Calculated properties

| Compound | Space group | Theory | Mean atomic volume [Å³/atom] | lab value |
|---|---|---|---|---|
| C10H18O2 | C2, No. 5 | r2SCAN+rVV10 | 8 | - |
| Sc3Al | Pm-3m, No. 221 | DFT-r2SCAN | 22 | - |
| MgCr7(SO4)12 | P1, No. 1 | r2SCAN+U | 12 | - |
| Hf2Pd3 | C2/m, No. 12 | DFT-r2SCAN | 17 | - |
| K3Tl(SeO3)2 | P-3, No. 147 | DFT-r2SCAN | 19 | - |
| C16H12Br2CuN8 | P-1 | r2SCAN+rVV10 | 11 | volume 11.72 Å³/atom (293 K, diffraction) |
| CaSb10O10S6 | C2/c | DFT-r2SCAN | 21 | volume 19.86 Å³/atom (diffraction) |
| Ba4Mn3PuO12 | C2/m, No. 12 | r2SCAN+U | 14 | - |
| Na2Pb(SeO4)2 | R-3m, No. 166 | DFT-r2SCAN | 14 | - |
| CaMg3In2 | C2/m, No. 12 | DFT-r2SCAN | 25 | - |
| Li3Ag4Zn2 | P-3m1, No. 164 | DFT-r2SCAN | 15 | - |
| Fe2VGa | P4/mmm, No. 123 | DFT-r2SCAN | 12 | - |